Compound  Space group  System  Theory  Remark  V/N [Å3/atom]  measured
TaVWRu  P4mm, no. 99  -  rVV10  -  15.7  -
Pb2Zn2BiSbF2  P4mm, no. 99  -  r²SCAN  -  22.3  -
Cu2CdGeSe3Te  Cm  -0.5% uniaxial strain along [010]  GGA-PBEsol  -  23.9  -
SrAuSF  P4/nmm  -  GGA-PBEsol  -  18.0  -
hexagonal ZrO  -  -  LAK  -  13.3  ZrO (Fm-3m): volume 12.33 Å³/atom (diffraction)
GaSb3SeTe5  Pm, no. 6  -  rVV10  -  32.1  -
TiMo2Ga9  Fmmm, no. 69  -  GGA-PBEsol  -  14.8  -
AgPdSn2  P4/mmm  -  HSE06  -  20.4  -
Ca2MgPAs  Cmc2_1, no. 36  +2.4% biaxial strain in the (010) plane  GGA-PBEsol  -  24.6  -
Sc4Au3Al  R-3m, no. 166  at 3 GPa  r²SCAN  -  18.9  -
TiPt2Cu  I4/mmm, no. 139  -  SevenNet-0 (machine-learned potential)  -  14.7  -
Zr3TiC  Pm-3m, no. 221  -  GGA-PBEsol  -  18.4  -
Cr3Si-type Ti3Pt  -  at 1.5 GPa  r2SCAN+SOC  -  15.7  Ti3Pt (Pm-3n) at ambient pressure: volume 15.91 Å³/atom (diffraction)
SrZrN2  P4/nmm, no. 129  -  r²SCAN  -  17.1  -
AlN  F-43m  -1% uniaxial strain along [111]  r²SCAN  -  10.3  unstrained AlN (P63mc): volume 10.43 Å³/atom (diffraction)
RuAuF6  R-3  -  PBE0  not the ground state  16.8  -
Rb2NaInI4  P2/m  -  GGA-PBEsol  -  42.3  -
Ba2Rh2Zn  R-3m, no. 166  -1.6% biaxial strain in the (0001) plane  GGA-PBEsol  -  31.3  -
Na3AlAs2  Ibam, no. 72  -  GGA-PBEsol  -  23.9  -
BaCaNi  P2_1/m, no. 11  +1% uniaxial strain along [100]  r2SCAN+rVV10  -  34.5  -
Zr2AsPTeSe  Cm  -  r²SCAN  -  21.2  -
In3Ga2B2P7  R3m, no. 160  -  r²SCAN  -  20.1  -
MgHgZnTe3  Cm, no. 8  -  PET-OMAD-S (machine-learned potential)  -  31.9  -
RbCl2F  P4/mmm, no. 123  -  SCAN  -  26.5  -
ordered GaP0.6Sb0.4  R3m, no. 160  +3% biaxial strain in the (11-20) plane  HSE06  -  24.8  -
Hf2TiSe6  R-3  -  rVV10  -  24.7  -
In5AlAs2Sb4  P3m1  -  GGA-PBEsol  -  31.5  -
Ag2HgGeSe3Te  Cm, no. 8  -  r²SCAN  -  27.8  -
La2Mn2O3Te2  I4/mmm, no. 139  -1.6% biaxial strain in the (100) plane  MACE-MPA-0 (machine-learned potential)  -  20.0  -
kotulskite (PdTe)  P63/mmc  -1.5% uniaxial strain along [0001]  PET-OMat-S (machine-learned potential)  -  21.9  unstrained PdTe (P63/mmc): volume 21.17 Å³/atom (diffraction)
GdMnCo4  F-43m  -  GGA-PBEsol  not the ground state  13.4  -
Mo2GeSn  R-3m  -  GGA-PBEsol  -  21.5  -